First-principles data

Formula  Space group  System  measured  Theory  Remark  Result
Lu2IrAgBi2  R3m  -  -  SCAN  -  density of states within about 0.4 eV of the Fermi level 0.131 states/eV per atom
La2Zr2O7  Fd-3m  -  a = 10.808 Å (diffraction)  PBE  -  lattice constant a 10.86 Å
Hf$_{3}$Zr$_{2}$N$_{5}$  R$\bar{3}$m  neutral Zr vacancy, 30 atoms per supercell, pure elements as reference  -  r²SCAN+SOC  doubtful: it includes the strain energy of another functional's geometry  formation energy 2.2 eV
TaWN$_{2}$  P3m1  Mo substituting for W, 25% Mo substitution  -  LDA  -  density of states within about 0.4 eV of the Fermi level 0.603 states/eV per atom
SrBi2O6  P-31m  N substituting for O, 1 in 18  -  PBEsol  doubtful  largest spin moment on one atom 0.629 μB
YSc$_{2}$Al$_{2}$N$_{5}$  C2/m  -  -  PBEsol  -  volume 11 Å³ per atom
Co$_{3}$Ag  Pm$\bar{3}$m  -  -  r2SCAN  -  net magnetic moment 1.5 μB per atom
GaAl$_{4}$As$_{5}$(100) slab  Imm2  thickness t = 4.1 Å  -  HSE06@PBE  -  electron affinity 3.4 eV
Be$_{3}$Zn$_{3}$Se$_{3}$Te$_{2}$S  P31m  -  -  MACE-MPA-0 (machine-learned potential)  -  shear modulus (Hill average) 30.43 GPa; Young's modulus (Hill average) 78.35 GPa; highest zone-centre vibration of the computed cell 466.6 cm⁻¹; Poisson's ratio (Hill average) 0.287; longitudinal speed of sound in a polycrystal 4.641 km/s; transverse speed of sound in a polycrystal 2.535 km/s
LiAg$_{2}$Ga  Fm$\bar{3}$m  -  -  PBEsol  -  formation energy -0.2 eV per atom
NbC  I4/mmm  neutral C vacancy, -0.8% biaxial strain in the (001) plane, 32-atom supercell  -  PBEsol  -  mean outward shift of the defect site's first shell of neighbours 0.094 Å; largest shift of a host atom 0.105 Å
HfSn$_{3}$Se$_{8}$  P2/m  -  -  LDA  doubtful: it includes the strain energy of another functional's geometry  formation energy -0.6 eV per atom